Calculated properties

RPBE gives orthorhombic AuCuSn2 (space group Pnnm, orthorhombic) an average volume per atom of 22 Å³ per atom.

GGA-PBE predicts that monoclinic RuRh (space group C2, monoclinic) has a N(E) within ~0.2 eV of EF of 0.967 states/eV per atom.

vdW-DF2 predicts that orthorhombic ordered Si0.5Ge0.5 (space group Imm2, orthorhombic) (under biaxial strain of +0.5% in the (010) plane) has a hole effective mass mh* harmonically averaged over directions of 0.139 m_0.

GGA-PBE gives Pt3NiGe2Si2 (space group Pm) (+3% biaxial strain in the (100) plane) a N(E) within ~0.2 eV of EF of 0.366 states/eV per atom, an E(ε) − E(0) of 14.19 meV atom⁻¹ and a mean biaxial stress (tension positive) of 4.071 GPa.

r2SCAN+D3(BJ) predicts that TaWSe4 (space group P-3m1) has a N(E) within ~0.4 eV of EF of 0.338 states/eV per atom.

GGA-PBEsol gives rhombohedral YInN2 (space group R-3m, rhombohedral) an elastic stiffness constant C33 of 300.6 GPa, an elastic stiffness constant C44 of 69.60 GPa, a ν_VRH of 0.286, a longitudinal sound velocity vl (polycrystalline) of 6.317 km/s, a speed of sound (shear waves, polycrystal) of 3.460 km/s and a θD^el of 483.8 K.

SevenNet-l3i5 (machine-learned potential) predicts that rhombohedral TiZr2Zn (space group R-3m, rhombohedral) has a formation energy from the elements of -0.1 eV/atom.

GGA-PBE gives a 2D form of TlBr (thallium(I) bromide) a nearest-neighbor distance averaged over all atoms of 3.143 Å, a distance between the outermost atomic planes of 3.316 Å, an a-axis lattice constant of 4.740 Å and a ⟨dNN⟩ (Tl site, 5-fold coordination) of 3.314 Å.

GGA-PBE predicts that tetragonal Ni2MnIn (space group P4_2/mmc, tetragonal) (remark: doubtful) has a relative energy vs. Fm-3m ordering of 40.24 meV atom⁻¹.

GGA-PBEsol gives ilmenite-type NaNbO3 (space group R-3) a theoretical density of 4.252 g/cm³, a nearest-neighbor distance averaged over all atoms of 1.986 Å, an a-axis lattice constant of 5.330 Å, a cell parameter along the c axis of 15.61 Å and a shortest Nb–X distance (X any atom) of 1.893 Å. In experiments on it, a = 5.335, c = 15.611 Å (diffraction). In experiments on NaNbO3 (orthorhombic, Pbcm), the density is 4.55 g/cm³.

GGA-PBE gives hexagonal Ti (titanium) (space group P6/mmm, hexagonal) an average volume per atom of 17 Å³ per atom. In experiments on Ti (P63/mmc), the volume is 17.66 Å³/atom (diffraction).

GGA-PBEsol predicts that Fe2Ni (space group Fd-3m) has a theoretical density of 8.492 g/cm³, a nearest-neighbor distance averaged over all atoms of 2.406 Å, an a-axis lattice constant of 6.436 Å and a shortest Ni–X distance (X any atom) of 2.668 Å.

HSEsol predicts that monoclinic VPtTe4 (space group P2/m, monoclinic) has a maximum local spin moment of 1.946 μ_B.

GGA-PBE predicts that Ga3Al5N8 (space group P3m1) (P3m1 order with 12% unlike pairs) (remark: doubtful: it includes the strain energy of another functional's geometry) has a configurational energy relative to the ordered P3m1 structure containing 25% unlike pairs of 0.091 meV atom⁻¹.

HSE06@PBE gives hexagonal In2GaAlO6 (space group P-6m2, hexagonal) (under biaxial strain of -0.75% in the (0001) plane) a computed VBM–CBM gap of 3.6 eV.

GGA-PBEsol predicts that monoclinic ordered Sn0.25Ge0.75Se (space group Cm, monoclinic) has a shortest Se–neighbor distance in the first coordination shell of 2.662 Å and a d_max from Se to its first coordination shell of 3.041 Å.

GGA-PBE predicts that half-Heusler niobium iron antimonide has an a-axis lattice constant of 5.957 Å, a theoretical density of 8.502 g/cm³ and a nearest-neighbor distance averaged over all atoms of 2.579 Å. Measurements on it find a = 5.95 Å (half-Heusler, ceramic).

GGA-PBE gives cubic ZnHfF6 (space group Fm-3m, cubic) (under biaxial strain of -1.2% in the (110) plane) an average volume per atom of 17 Å³ per atom.

PBE0 predicts that rhombohedral Zn2ZrTiO6 (space group R3, rhombohedral) has a computed VBM–CBM gap of 5.2 eV.

LDA gives orthorhombic GaAl3P3As (space group Pmm2, orthorhombic) (at the lattice parameters of InAl3P3As) a computed VBM–CBM gap of 1.4 eV.

PBE+D3(BJ) gives trigonal Sn3SSe5 (space group P3m1, trigonal) an a-axis lattice constant of 3.806 Å, a cell parameter along the c axis of 17.90 Å, a theoretical density of 5.791 g/cm³, a nearest-neighbor distance averaged over all atoms of 2.697 Å, a shortest Se–neighbor distance in the first coordination shell of 2.714 Å and a d_max from Se to its first coordination shell of 2.720 Å.

PET-OMat-S+D3(BJ) (machine-learned potential) gives Hf2SSe3 (space group P3m1) (+1.2% uniaxial strain along [11-20]) an average volume per atom of 24 Å³ per atom.

GGA-PBE gives Ga4AlP5 (space group Cm) (+2% biaxial strain in the (001) plane, other dimensions held) a nearest-neighbor distance averaged over all atoms of 2.405 Å, a shortest Ga–neighbor distance in the first coordination shell of 2.404 Å and a d_max from Ga to its first coordination shell of 2.427 Å.

LDA gives tetragonal Zr2N2O (space group I4/mmm, tetragonal) (remark: without LO-TO splitting) a highest Γ-point phonon frequency of 774 cm⁻¹.